We ran r2SCAN on Cs4CdNi3F12 (R-3m) and found that its unit-cell parameter a is 6.201 Å and its c lattice constant is 29.95 Å. In experiments on it, a = 6.21, c = 30 Å (diffraction).

We ran r2SCAN on Tl substituting for Pb in NaAuPbSe2 (P-1) (1 in 6) and found that its unit-cell parameter a is 4.900 Å, its unit cell dimension b is 7.306 Å, its c lattice constant is 7.854 Å, its ⟨d⟩ from the doped site to its 6 NNs is 3.208 Å and its change in average atomic volume is -0.236 %.

When tungsten substituting for arsenic (3-fold site) in arsenic selenide (As2Se3) (C2/m) (1 of 12 replaced) is calculated with r2SCAN+rVV10, the unit-cell parameter a is 13.58 Å, the unit cell dimension b is 3.735 Å, the c lattice constant is 9.542 Å, the ⟨d⟩ from the doped site to its 3 NNs is 2.536 Å and the change in average atomic volume is -0.311 %.

When Sb substituting for Se (site 1 of 5) in a sheet of Hf3TiS3Se5 (1 in 15) is calculated with r2SCAN, the unit-cell parameter a is 3.653 Å, the unit cell dimension b is 12.79 Å, the geometric thickness (center to center of the outermost atoms) is 3.535 Å, the ⟨d⟩ from the doped site to its 3 NNs is 2.875 Å and the relative variation of the area per atom is -0.311 %.

We ran r2SCAN on Ag3PSe4 (Pmn21) and found that its unit-cell parameter a is 7.956 Å, its unit cell dimension b is 7.344 Å and its c lattice constant is 6.674 Å.

We ran r2SCAN on iron substituting for cobalt (site 1 of 4) in Sc3Co8Sn (P3m1) (1 of 24 replaced) and found that its unit-cell parameter a is 4.883 Å, its c lattice constant is 8.017 Å, its ⟨d⟩ from the doped site to its 6 NNs is 2.453 Å and its change in average atomic volume is 0.210 %.

We ran r2SCAN on palladium substituting for rhodium in Mg5RhAg (P4/mmm) (1 of 4 replaced) and found that its unit-cell parameter a is 4.568 Å, its c lattice constant is 6.624 Å, its ⟨d⟩ from the doped site to its 8 NNs is 2.715 Å and its change in average atomic volume is 0.568 %.

When selenium substituting for arsenic (site 1 of 2) in ordered CdSnAs1.5Sb0.5 (C2) (1 of 12 replaced) is calculated with r2SCAN, the unit-cell parameter a is 13.85 Å, the unit cell dimension b is 6.243 Å, the c lattice constant is 6.284 Å, the ⟨d⟩ from the doped site to its 4 NNs is 2.752 Å and the change in average atomic volume is 0.958 %.

When Mo4CoGaS8 (F-43m) is calculated with r2SCAN, the unit-cell parameter a is 9.906 Å, the mass per unit volume is 5.254 g/cc, the average nearest-neighbour interatomic distance is 2.231 Å and the average S nearest-neighbor distance is 2.195 Å.

We ran r2SCAN on Se substituting for P (next to 2 Ga and 2 In) in In3Ga5P2Sb6 (Pmm2) (1 in 4) and found that its unit-cell parameter a is 4.389 Å, its unit cell dimension b is 4.351 Å, its c lattice constant is 24.45 Å, its ⟨d⟩ from the doped site to its 4 NNs is 2.700 Å and its change in average atomic volume is 1.537 %.

We ran r2SCAN on indium substituting for magnesium in CaMg2Au2 (I4/mmm) (1 of 10 replaced) and found that its unit-cell parameter a is 4.250 Å, its c lattice constant is 12.38 Å, its ⟨d⟩ from the doped site to its 8 NNs is 2.899 Å and its change in average atomic volume is 0.544 %.

When SrPt2ZnGe (I-4m2) is calculated with r2SCAN, the unit-cell parameter a is 4.393 Å, the c lattice constant is 10.35 Å, the mass per unit volume is 10.24 g/cc, the average nearest-neighbour interatomic distance is 2.694 Å and the minimum nearest-neighbour distance is 2.520 Å.

When Mg6LaIn2 (P4/mmm) is calculated with r2SCAN, the unit-cell parameter a is 4.608 Å and the c lattice constant is 10.53 Å.

When sulfur substituting for tellurium in Sc4CuTe (P21/m) (1 of 4 replaced) is calculated with r2SCAN, the unit-cell parameter a is 5.689 Å, the unit cell dimension b is 5.998 Å, the c lattice constant is 7.955 Å, the ⟨d⟩ from the doped site to its 9 NNs is 2.931 Å and the change in average atomic volume is -2.894 %.

We ran HSE06 on platinum substituting for magnesium in trirutile-type magnesium tantalate (1 of 4 replaced) and found that its unit-cell parameter a is 4.743 Å, its c lattice constant is 9.261 Å, its ⟨d⟩ from the doped site to its 6 NNs is 2.238 Å and its change in average atomic volume is 1.635 %.

We ran PBEsol on Se substituting for Cu in stannite Cu2HgGeS4 (I-42m) (1 in 8) and found that its unit-cell parameter a is 5.490 Å, its c lattice constant is 10.53 Å and its change in average atomic volume is 1.877 %.

We ran r2SCAN on platinum substituting for palladium in PdCu6Zn (P-6m2) (1 of 6 replaced) and found that its unit-cell parameter a is 5.163 Å, its c lattice constant is 4.223 Å, its ⟨d⟩ from the doped site to its 12 NNs is 2.593 Å and its change in average atomic volume is 0.102 %.

When chlorine substituting for selenium (site 2 of 2) in La4IrSe2S (P2/m) (1 of 8 replaced) is calculated with r2SCAN, the unit-cell parameter a is 7.480 Å, the unit cell dimension b is 4.177 Å, the c lattice constant is 7.592 Å, the ⟨d⟩ from the doped site to its 6 NNs is 3.254 Å and the change in average atomic volume is 0.135 %.

When Sc10Ge3Te3 (P-62m) is calculated with r2SCAN, the unit-cell parameter a is 8.217 Å and the c lattice constant is 5.829 Å.

When barium substituting for strontium in SrRuIr2Ga4 (R-3m) (1 of 4 replaced) is calculated with r2SCAN, the unit-cell parameter a is 4.219 Å, the c lattice constant is 27.93 Å, the ⟨d⟩ from the doped site to its 6 NNs is 3.263 Å and the change in average atomic volume is 1.531 %.

When Ta2NbFe9 (R-3m) is calculated with r2SCAN, the unit-cell parameter a is 4.806 Å and the c lattice constant is 23.64 Å.

When Ba4LaSn3O12 (Im-3m) is calculated with r2SCAN, the unit-cell parameter a is 8.537 Å.

When chromium substituting for cobalt in Co3NiAs3S5 (R3) (1 of 6 replaced) is calculated with r2SCAN, the unit-cell parameter a is 7.836 Å, the c lattice constant is 9.756 Å, the ⟨d⟩ from the doped site to its 6 NNs is 2.306 Å and the change in average atomic volume is 0.276 %.

We ran r2SCAN on Ba5Ga5Si (P-6m2) and found that its unit-cell parameter a is 5.919 Å and its c lattice constant is 10.86 Å.